1. NiPtCoFe [Pmmm]: vdW-DF-C09 magnetic moment per atom 1.36 μB per atom; vs experiment: Fe0.25Co0.25Ni0.25Pt0.25 (alloy, Fm-3m): saturation moment per atom = 1.464 μB (magnetization isotherm at 50 K)
2. nickel phosphorus triselenide [R3], ε_biax = -0.75% in the (0001) plane: rev-vdW-DF2 magnetic moment per atom 0.00 μB per atom
3. Mn3CdTe4 [P-3m1], under uniaxial strain of +3% in the [11-20] direction: DFT (PBE) (remark: not the ground state) magnetic moment per atom 1.60 μB per atom
4. Ni3CrLa11Ge6 [Cm]: DFT (PBE) magnetic moment per atom 0.16 μB per atom